Compound & Space group & System & Method & Remark & Result & experiment \\
\hline
cubic lanthanum aluminate & - & - & PBE & doubtful & hole mass (harmonic mean over directions) 0.917 m_e & - \\
ZrS$_2$ (zirconium disulfide) & - & 2D form, on the lattice of TiS2 & PBE & - & electron affinity 5.7 eV & - \\
NbMoN2 & P-3m1 & +2% uniaxial strain along [0001] & r2SCAN & - & density of states within about 0.2 eV of the Fermi level 0.400 states/eV per atom & - \\
tetragonal Li$_5$MoNAs$_2$ & P4/mmm & - & MACE-MPA-0 (machine-learned potential) & - & shear modulus (Hill average) 36.22 GPa; Young's modulus (Hill average) 90.79 GPa; elastic constant C11 85.70 GPa; elastic constant C12 34.79 GPa; elastic constant C13 34.52 GPa; elastic constant C33 212.9 GPa & - \\
orthorhombic intermetallic FeCoPt & Imm2 & - & PBEsol & - & net magnetic moment 1.6 μB per atom & - \\
cubic K$_2$Te (potassium telluride) & Fm-3m & +6.75% shear strain between [001] and [110] & B3PW91 & - & calculated smallest direct gap 3.600 eV & - \\
Al5GaP6 & P31m & on the lattice of Al5GaAs6 & PBE & - & shear modulus (Hill average) 42.75 GPa; Young's modulus (Hill average) 98.24 GPa; elastic constant C11 108.4 GPa; elastic constant C12 20.70 GPa; elastic constant C13 10.87 GPa & - \\
gamma-Ge3N4 & Fd-3m & - & CHGNet 0.3.0 (machine-learned potential) & - & volume 10 Å³ per atom & - \\
trigonal Ga$_2$ScB$_3$P$_6$ & P3m1 & - & PBE & - & volume 16 Å³ per atom & - \\
tetragonal PbSrZr$_2$O$_6$ (lead strontium zirconium oxide) & P4/mmm & on the lattice of BaSrZr2O6 & PBEsol & doubtful & hole mass (harmonic mean over directions) 1.506 m_e & - \\
GaN (gallium nitride) & - & +2% uniaxial strain along [1-100] & GFN1-xTB (tight binding) & without LO-TO splitting & highest zone-center phonon frequency 458 cm⁻¹ & unstrained GaN (P63mc): highest zone-centre phonon 692 cm⁻¹ (300 K, inelastic x-ray scattering) \\
orthorhombic VNbO$_4$ (vanadium niobium oxide) & Pmma & - & PBEsol & - & density of states within about 0.4 eV of the Fermi level 0.421 states/eV per atom; spin polarisation near the Fermi level 49.36 %; largest spin moment on one atom 1.435 μB & - \\
trigonal K$_2$NaNb$_3$Se$_9$ (potassium sodium niobium selenide) & P3m1 & - & PBEsol & - & formation energy -0.8 eV per atom & - \\
InBNP & P3m1 & at 12 GPa & PBE & - & volume 13 Å³ per atom & - \\
SnMgO2 & - & sheet, +1.5% uniaxial strain along a shortest lattice vector & r2SCAN & doubtful & electron affinity 0.9 eV & - \\
orthorhombic In$_2$AlP$_2$As & Imm2 & - & PBEsol & - & hole mass (harmonic mean over directions) 0.172 m_e & - \\
ZrV2W3 & Cmmm & - & LDA & - & density of states within about 0.2 eV of the Fermi level 0.899 states/eV per atom & - \\
Sr2MgWO6 & I4/m & - & PBE & doubtful & energy relative to the P4/mbm structure -186.5 meV/atom & - \\
orthorhombic TiCrB$_3$ (titanium chromium boride) & Cmcm & - & SevenNet-0 (machine-learned potential) & - & bulk modulus 226 GPa & - \\
monoclinic Ga$_2$AlSb$_3$ (gallium aluminum antimonide) & Cm & Cm order & PET-MAD-S 1.6+D3(BJ) (machine-learned potential) & - & volume 29 Å³ per atom & - \\
ZnCdW2O8 & P2 & -0.8% uniaxial strain along [100] & r2SCAN & - & mean electron effective mass 1.97 electron masses & - \\
calcite-type GaBO3 & R-3c & +3% biaxial strain in the (0001) plane & PBE & - & volume 9 Å³ per atom & unstrained GaBO3 (R-3c): volume 8.53 Å³/atom (100 K, diffraction) \\
orthorhombic HfZrTi$_2$O$_8$ (hafnium zirconium titanium oxide) & Pmm2 & - & PBEsol & - & hole mass (harmonic mean over directions) 1.764 m_e & - \\
hexagonal LaVSe$_4$ (lanthanum vanadium selenide) & P-6m2 & - & PBE+D3(BJ) & - & density 5.685 g/cm³; mean distance to the nearest neighbour 2.769 Å; lattice constant a 3.923 Å; lattice constant c 11.08 Å; mean distance from the La site to its 6 nearest neighbours 2.939 Å & - \\
alpha-LiAlO2 & R-3m & -0.75% biaxial strain in the (0001) plane & PBE & - & mean electron effective mass 0.53 electron masses & - \\
HfZrSe2Te2 & P2/m & +1.2% uniaxial strain along [001] & r2SCAN+D3(BJ) & - & lattice constant a 6.565 Å; lattice constant b 3.865 Å; lattice constant c 6.770 Å; density 6.609 g/cm³; mean distance to the nearest neighbour 2.749 Å; shortest distance from Te to its first shell of neighbours 2.876 Å & - \\
monoclinic ScAl$_3$O$_6$ (scandium aluminum oxide) & Pm & - & MACE-MPA-0 (machine-learned potential) & - & lowest optical phonon at the zone centre (negative if imaginary) 114.6 cm⁻¹ & - \\
LiBr & F-43m & - & PBEsol & - & transverse speed of sound in a polycrystal 1.446 km/s; elastic Debye temperature 167.1 K & LiBr (NaCl structure, Fm-3m): transverse speed of sound 2.072 km/s (polycrystal, derived from elastic constants and density, VRH average), Debye temperature 249 K (298 K, from elastic constants, from room-temperature elastic constants) \\
Sc3AlIn2N6 & P31m & on the lattice of Ga3AlIn2N6 & PBEsol & - & mean distance to the nearest neighbour 1.947 Å; mean distance from the Sc site to its 4 nearest neighbours 2.014 Å & - \\
hexagonal intermetallic CaNi$_5$ & P6/mmm & - & r2SCAN+rVV10 & - & calculated band gap 0.0 eV & - \\
orthorhombic Ta$_2$O$_5$ (tantalum pentoxide) & Pmmn & +1.5% uniaxial strain along [001] & PBEsol & - & volume 14 Å³ per atom & unstrained Ta2O5 (Pmmm): volume 12.73 Å³/atom (diffraction) \\
rhombohedral Co$_3$PdSi$_4$ (cobalt palladium silicide) & R3 & at 8 GPa & GFN1-xTB (tight binding) & - & volume 12 Å³ per atom & - \\